BaAs$_2$P (C2/m) by DFT-HSE06 -> calculated largest spacing between adjacent energy levels near the Fermi level 0.951 eV, calculated energy of the lowest unoccupied state relative to the highest occupied state 0.951 eV
CaNi$_3$O$_4$ (Pm-3n), substitutional P impurity at the O site (P$_{\mathrm{O}}$), on 1 of 16 sublattice sites by DFT-PBEsol (remark: doubtful) -> energy of substitution 4.1 eV
ScTiIr (P-62m), (10-10) slab, d$_{slab}$ = 9.4 Å by DFT-PBEsol -> γ$_{surf}$ 2.2 J/m^2
TaNi$_3$ (Pm-3n), substitutional Nb impurity at the Ta site (Nb$_{\mathrm{Ta}}$), on 1 of 8 sublattice sites by DFT-r2SCAN -> lattice constant a 4.610 Å, average bond length at the dopant site (12 nearest neighbors) 2.582 Å, relative change in volume per atom 0.056 %
ScTiMn$_4$ (F-43m), neutral Sc on the Ti site (Sc$_{\mathrm{Ti}}$), 24-atom simulation cell by PBEsol+DMFT -> largest lasting magnetic moment of any d shell in the paramagnetic regime 0.776 μB, largest unscreened (instantaneous) d-shell local moment 2.210 μB
Hf2RuAl3 (R-3m) by TPSS -> electronic density of states near the Fermi level (within about 0.4 eV) 0.763 states/eV per atom
Ba$_3$Fe$_2$InO$_9$ (P-3m1), neutral Fe vacancy (V$_{\mathrm{Fe}}$), 30-atom simulation cell by DFT-HSE06 -> largest on-site spin moment 3.052 μB
SiGe (Imm2), neutral Ge vacancy (V$_{\mathrm{Ge}}$) (next to 2 Ge and 2 Si), 32-atom simulation cell, Ge-rich chemical potentials by DFT-PBEsol -> formation enthalpy 2.6 eV
double perovskite La$_2$MnNiO$_6$ (P2$_1$/c) by DFT-HSE06 -> net magnetization 0.5 Bohr magnetons per atom [lab value: saturation moment per atom 0.42 μB (polycrystal, magnetization at 5 K)]
RhTe$_6$Br$_3$ (R-3c), substitutional Se impurity at the Br site (Se$_{\mathrm{Br}}$), on 1 of 12 sublattice sites by HSEsol -> calculated largest spacing between adjacent energy levels near the Fermi level 1.279 eV, net magnetic moment of the simulation cell (spin only) 1 μB, largest on-site spin moment 0.193 μB
In$_2$Al$_3$N$_5$ (C2), (100) slab, d$_{slab}$ = 10.9 Å by r²SCAN+D3(BJ) -> γ$_{surf}$ 3.1 J/m^2
KBOC (R3m) by DFT-PBEsol -> calculated largest spacing between adjacent energy levels near the Fermi level 5.370 eV, calculated energy of the lowest unoccupied state relative to the highest occupied state 5.370 eV